According to PET-OMAD-S (machine-learned potential), ordered GaTe0.5Se0.5 (R-3m, No. 166) has a volume of 22.2 Å³/atom. According to rVV10, ordered SiSe0.5S1.5 (P-3m1, No. 164) has a volume of 19.6 Å³/atom. At the hybrid DFT (HSE06) level, BeLi2SiTe4 (I-4, No. 82) (pressure: 2 GPa) shows a volume of 25.8 Å³/atom. At the r2SCAN+SOC level, Zr4InGa (C2/m) shows a volume of 21.4 Å³/atom. According to DFT (PBEsol), Cs2KCo3Se6 (cesium potassium cobalt selenide) (C2/m, No. 12) has a volume of 22.1 Å³/atom. According to SevenNet-0 (machine-learned potential), the Ca-La-Cd compound CaLa2Cd3 (P4/mmm, No. 123) has a volume of 30.1 Å³/atom. According to MS0, the Ru-Pt compound RuPt2 (I4/mmm, No. 139) has a volume of 14.3 Å³/atom. According to GFN1-xTB (tight binding), BeTe (F-43m) (+2.4% biaxial strain in the (110) plane) has a volume of 22.2 Å³/atom. At the BEEF-vdW level, Pb2AlNbO6 (lead aluminum niobium oxide) (P4/mmm, No. 123) shows a volume of 12.6 Å³/atom. According to DFT (r2SCAN), ordered Mg0.5Hg0.5S (I-42d, No. 122) has a volume of 24.2 Å³/atom. According to PET-MAD-S 1.6 (machine-learned potential), Li2Hg2PSb (R3m) has a volume of 22.1 Å³/atom. According to hybrid DFT (HSE06), CaPtH2 (R-3m) has a volume of 14.6 Å³/atom. At the DFT (r2SCAN) level, AlGa3InAs2Sb3 (Cm, No. 8) (pressure: 4.5 GPa) shows a volume of 25.6 Å³/atom. According to DFT (PBEsol), the Au-Ni compound Au2Ni3 (I4/mmm, No. 139) (pressure: 3 GPa) has a volume of 12.8 Å³/atom. At the hybrid DFT (HSE06) level, YbNi4Cd (F-43m) (-1% biaxial strain in the (111) plane) shows a volume of 14.1 Å³/atom. According to vdW-DF2, TiAl3-type InPd3 (I4/mmm, No. 139) (pressure: 7.5 GPa) has a volume of 17.1 Å³/atom. According to DFT (PBEsol), the Cr-Pd compound CrPd2 (Fmmm, No. 69) has a volume of 13.8 Å³/atom. According to DFT (PBEsol), Al2InPAs2 (Imm2, No. 44) (pressure: 1 GPa) has a volume of 23.3 Å³/atom. According to SCAN, RbBeSb (rubidium beryllium antimonide) (P-6m2, No. 187) has a volume of 29.5 Å³/atom. According to hybrid DFT (HSE06), CdSe (cadmium selenide) (Fm-3m, No. 225) ((110) plane strained biaxially by -1.2%) has a volume of 22.7 Å³/atom. When unstrained CdSe (P63mc) is measured, the volume is 28.05 Å³/atom (diffraction). At the vdW-DF3-opt1 level, HfZrSnS6 (hafnium zirconium tin sulfide) (Cm, No. 8) shows a volume of 22.5 Å³/atom. According to PET-MAD-S 1.6 (machine-learned potential), Ir5Pt (Cmmm) has a volume of 14.4 Å³/atom. According to hybrid DFT (HSE06), Ba4SiGeO8 (Pmn21) (at 16 GPa) has a volume of 14.1 Å³/atom. According to DFT (r2SCAN), La2AgAuIn2Ga4 (C2) has a volume of 22.2 Å³/atom.